crystal, space group, system, observed, method, remark, vacuum work function [eV]
(11-20)-oriented Ag1 Co3 Cu3 surface, R3m, film thickness 6.4 Å, -, DFT (r2SCAN), -, 4.3
(11-20)-oriented Ga2 Mg1 Pt2 Zn2 surface, R-3m, film thickness 4.3 Å, -, hybrid DFT (HSE06), -, 4.0
(010)-oriented orthorhombic WP surface, -, film thickness 6.5 Å, -, DFT (PBEsol), -, 4.6
(11-20)-oriented Bi1 In1 Ni3 surface, P-6m2, film thickness 6.4 Å, -, DFT (r2SCAN), -, 4.4
Hf2Ga5, P4/mbm, "(100) surface, 9.3 Å film", -, DFT (LDA), -, 4.2
hexagonal W₂N₃, -, "two-dimensional structure, layer count 3", -, optB88-vdW, -, 7.2
(110)-oriented Co1 Ge1 Ni1 surface, Pmc2₁, film thickness 10.0 Å, -, r2SCAN+rVV10, -, 4.8
(010)-oriented Pt3 S1 Se3 Te2 surface, Cm, film thickness 7.8 Å, -, DFT (r2SCAN), -, 5.2
(10-10)-oriented Al3 Ru1 Ti2 surface, P6₃/mmc, film thickness 4.4 Å, -, hybrid DFT (HSE06), -, 3.8
TaMn4Al3, P4/mmm, "(110) surface, 8.5 Å film", -, hybrid DFT (HSE06), -, 4.5
TiPd, -, "(100) film, about 11 Å thick, with Ni for the outermost Pd", -, hybrid DFT (HSE06), -, 4.0
(100)-oriented Nb1 Sn1 Ta1 surface, I4mm, film thickness 12.3 Å, -, HSEsol, -, 4.0
(11-20)-oriented Ga2 Pd2 Sc1 Y1 surface, P-3m1, film thickness 8.8 Å, -, WC, -, 3.8
Ag1 Hf1 Zn1, -, "thin film exposing the (100) face, around 8 Å in thickness, indices relative to the ordered structure's axes, outermost Ag exchanged for Au", -, vdW-DF2, -, 4.4
(100)-oriented Nb1 Sb1 Ti1 surface, P4/nmm, film thickness 8.8 Å, -, vdW-DF3-opt2, -, 4.0
Mg2ScPd, F-43m, "(110) surface, 7.1 Å film", -, r2SCAN+rVV10, -, 3.8
(010)-oriented Ga2 La1 Zn5 surface, Immm, film thickness 14.1 Å, -, DFT (PBEsol), -, 4.2
(101)-oriented tetragonal WO₃ surface, P4/ncc, film thickness 11.0 Å, "WO3 (phase not stated): work function = 6.7 eV (approximate, oxide layer formed on WSe2)", DFT (LDA), -, 6.1
(110)-oriented Cu8 In1 surface, I4/mmm, film thickness 11.0 Å, -, rev-vdW-DF2, -, 4.7
(110)-oriented Cu2 Hf1 Sc3 surface, P4mm, film thickness 9.0 Å, -, DFT (r2SCAN), doubtful, 3.4
(11-20)-oriented Pd1 S1 surface, P6₃/mmc, film thickness 7.2 Å, -, BLYP, -, 5.0
(11-20)-oriented Al1 C2 Mn4 Sn1 surface, P-6m2, film thickness 4.4 Å, -, hybrid DFT (HSE06), not the ground state; doubtful, 4.0
(111)-oriented Pd surface, -, film thickness 13.4 Å, "work function = 5.67 eV ((111) face, from a review of measurements)", DFT (LDA), -, 5.6
(101)-oriented Cu1 Pt5 W4 surface, P4/mmm, film thickness 10.8 Å, -, HISS, -, 4.8